First-principles data

Q: What does BEEF-vdW give for TiCu₂Al (space group P4/mmm) (67% unlike-species pairs, P4/mmm ordering)?
A: The density of states within about 0.4 eV of the Fermi level is 0.842 states/eV per atom.

Q: What does mTASK give for Pd3Te8 (space group R-3) (+0.8% uniaxial strain along [0001])?
A: The density of states within about 0.4 eV of the Fermi level is 0.468 states/eV per atom.

Q: What does PBEsol give for MoSn₂ (space group Fddd)?
A: The density of states within about 0.4 eV of the Fermi level is 0.516 states/eV per atom, the shear modulus (Hill average) is 71.60 GPa, the Young's modulus (Hill average) is 181.5 GPa, the Poisson's ratio (Hill average) is 0.268, the longitudinal speed of sound in a polycrystal is 4.993 km/s and the transverse speed of sound in a polycrystal is 2.813 km/s.

Task: estimate the r2SCAN result for CoNi5O8 (space group F-43m) (-2% biaxial strain in the (111) plane) (remark: doubtful: the cells may be in different spin or electronic states, so their differences needn't come from the stated change).
Answer: density of states within about 0.4 eV of the Fermi level 0.537 states/eV per atom, spin polarisation near the Fermi level 85.68 % and largest spin moment on one atom 2.296 μB

Q: What does LDA give for NbSnS₄ (space group Pmmn)?
A: The density of states within about 0.4 eV of the Fermi level is 0.523 states/eV per atom.

Q: What does LAK give for BaNbP2O8 (space group P-3m1)?
A: The density of states within about 0.4 eV of the Fermi level is 0.393 states/eV per atom.

Q: What does BLYP give for Al4Nb3C6 (space group R-3m)?
A: The density of states within about 0.4 eV of the Fermi level is 0.262 states/eV per atom.

Task: estimate the GAM result for EuTaO4 (space group C2/c).
Answer: density of states within about 0.4 eV of the Fermi level 1.103 states/eV per atom, spin polarisation near the Fermi level 96.21 % and largest spin moment on one atom 6.243 μB

Task: estimate the r2SCAN+rVV10 result for TaW₃SSe₇ (space group P3m1) (under uniaxial strain of -1.5% in the [112̄0] direction, other dimensions fixed).
Answer: density of states within about 0.4 eV of the Fermi level 0.201 states/eV per atom

Task: estimate the r2SCAN result for MgMnCu₂N (space group P4/mmm).
Answer: density of states within about 0.4 eV of the Fermi level 0.346 states/eV per atom and largest spin moment on one atom 3.140 μB

In the lab, MnB2 (P6/mmm) shows an ordered moment of 2.6 μB (powder, for Mn, neutron diffraction).
Task: estimate the HISS result for AlB2-type manganese diboride.
Answer: density of states within about 0.4 eV of the Fermi level 0.067 states/eV per atom and largest spin moment on one atom 3.651 μB

Q: What does PBEsol+SOC give for Ba₃Ta₂CrO₉ (space group P3̄m1)?
A: The density of states within about 0.4 eV of the Fermi level is 0.158 states/eV per atom, the largest spin moment on one atom is 2.280 μB and the largest orbital moment on one atom, in size is 0.029 μB.

Q: What does PBEsol give for GdNbSe₄ (space group C2/c)?
A: The density of states within about 0.4 eV of the Fermi level is 0.206 states/eV per atom, the spin polarisation near the Fermi level is -9.96 % and the largest spin moment on one atom is 6.769 μB.

Task: estimate the MS0 result for Ti2Nb2CoAl7 (space group Imm2).
Answer: density of states within about 0.4 eV of the Fermi level 0.486 states/eV per atom, spin polarisation near the Fermi level -5.13 % and largest spin moment on one atom 1.610 μB

Q: What does BEEF-vdW give for La₃CeCu₂O₈ (space group Amm2) (at 2 gigapascals) (remark: doubtful: the average over energy may be far from the value at the Fermi level itself, and can even change the other way)?
A: The density of states within about 0.4 eV of the Fermi level is 0.765 states/eV per atom.

Q: What does BLYP give for Au₃InSb₂ (space group Cmcm)?
A: The density of states within about 0.4 eV of the Fermi level is 0.378 states/eV per atom.

Q: What does r2SCAN give for CoNiSi₄ (space group Pmmn) (+1.5% equibiaxial strain in (100))?
A: The density of states within about 0.4 eV of the Fermi level is 0.186 states/eV per atom, the energy relative to the unstrained cell is 5.485 meV/atom and the mean in-plane stress, positive in tension is 4.731 GPa.

Q: What does PBEsol give for CrAu₂ (space group I4/mmm) (ε_[001] = +1.2%, uniaxial)?
A: The density of states within about 0.4 eV of the Fermi level is 0.685 states/eV per atom, the largest spin moment on one atom is 3.349 μB, the orbital moment of the most magnetic element is -0.043 μB, the energy relative to the unstrained cell is 0.924 meV/atom and the uniaxial stress, positive in tension is 1.674 GPa.

Task: estimate the LDA result for VMoSiGe₃ (space group Cm).
Answer: density of states within about 0.4 eV of the Fermi level 0.362 states/eV per atom

Q: What does LDA give for TiPtO4 (space group P2/m)?
A: The density of states within about 0.4 eV of the Fermi level is 0.141 states/eV per atom.

Task: estimate the r2SCAN result for Fe₃Pt₂PdNi₆ (space group Pmm2).
Answer: density of states within about 0.4 eV of the Fermi level 0.659 states/eV per atom, spin polarisation near the Fermi level -57.05 % and largest spin moment on one atom 3.298 μB

Task: estimate the OFR2 result for Cr6Al2GaB6 (space group C2/m) (+2% biaxial strain in the (100) plane).
Answer: density of states within about 0.4 eV of the Fermi level 0.641 states/eV per atom

Q: What does LDA give for HfMo6P4 (space group P-6m2)?
A: The density of states within about 0.4 eV of the Fermi level is 0.691 states/eV per atom.

Task: estimate the r2SCAN+D3(BJ) result for InBi₂Te₄ (space group R3̄m) (20% unlike-species pairs, R3̄m ordering).
Answer: density of states within about 0.4 eV of the Fermi level 0.305 states/eV per atom and energy relative to the R-3m order with 40% unlike pairs 20.56 meV/atom

Task: estimate the r2SCAN+rVV10 result for TiTa₂NbS₈ (space group P2/m) ([100]–[001] shear strain: +5.4%).
Answer: density of states within about 0.4 eV of the Fermi level 0.466 states/eV per atom

Task: estimate the N12 result for Y₅Ti₃N₈ (space group R3̄m) (under uniaxial strain of +1.6% in the [11̄00] direction, other dimensions fixed).
Answer: density of states within about 0.4 eV of the Fermi level 0.291 states/eV per atom, energy relative to the unstrained cell 3.356 meV/atom and uniaxial stress, positive in tension 5.812 GPa

Task: estimate the PBEsol result for IrPd₂ (space group Pnma) (using the CoPd₂ cell parameters).
Answer: density of states within about 0.4 eV of the Fermi level 1.329 states/eV per atom

Task: estimate the PBEsol result for NbCo₂ (space group P6₃/mmc) (-1.5% equibiaxial strain in (101̄0)).
Answer: density of states within about 0.4 eV of the Fermi level 1.422 states/eV per atom, spin polarisation near the Fermi level -5.94 %, largest spin moment on one atom 0.591 μB, energy relative to the unstrained cell 8.251 meV/atom and mean in-plane stress, positive in tension -7.464 GPa

Task: estimate the r2SCAN result for AuNiCo₆In₄ (space group P3m1).
Answer: density of states within about 0.4 eV of the Fermi level 0.653 states/eV per atom, spin polarisation near the Fermi level -53.31 % and largest spin moment on one atom 2.199 μB

Task: estimate the TM result for TaMo4Se10 (space group P1) (at 4.5 GPa).
Answer: density of states within about 0.4 eV of the Fermi level 0.309 states/eV per atom

Task: estimate the HSE06 result for AgIrPt₄Al₈ (space group P2/m).
Answer: density of states within about 0.4 eV of the Fermi level 0.212 states/eV per atom

Task: estimate the optPBE-vdW result for TiW₂CrN₄ (space group P3m1) (-2.4% equibiaxial strain in (0001)).
Answer: density of states within about 0.4 eV of the Fermi level 0.507 states/eV per atom